Calculated properties

compound & symmetry & case & functional & V/N [Å3/atom] & expt. \\
\hline
YH3 & Pm-3m & - & DFT (PBEsol) & 18.7 & YH3 (P-3c1): volume 9.57 Å³/atom (diffraction) \\
CsAgF$_2$ & P4/mmm, no. 123 & - & r2SCAN+D3(BJ) & 21.0 & - \\
Fe$_2$RhCo & Cmcm, no. 63 & +1.5% equibiaxial strain in (001) & PET-OMat-S (machine-learned potential) & 12.8 & - \\
ordered CdS$_{0.8}$Se$_{0.2}$ & I$\bar{4}$m2, no. 119 & - & DFT (LDA) & 24.7 & - \\
Fe$_4$Co$_3$Ni & Cmmm, no. 65 & - & DFT (LDA) & 10.6 & - \\
FePt2Ni & Pmmm & - & MACE-MPA-0 (machine-learned potential) & 13.7 & - \\
Sn$_4$Pb$_4$C$_5$Ge$_3$ & P3m1, no. 156 & - & rev-vdW-DF2 & 21.8 & - \\
ordered Sc$_{0.5}$In$_{0.5}$N & R$\bar{3}$m, no. 166 & -2.25% [0001] uniaxial strain & SevenNet-0 (machine-learned potential) & 12.0 & - \\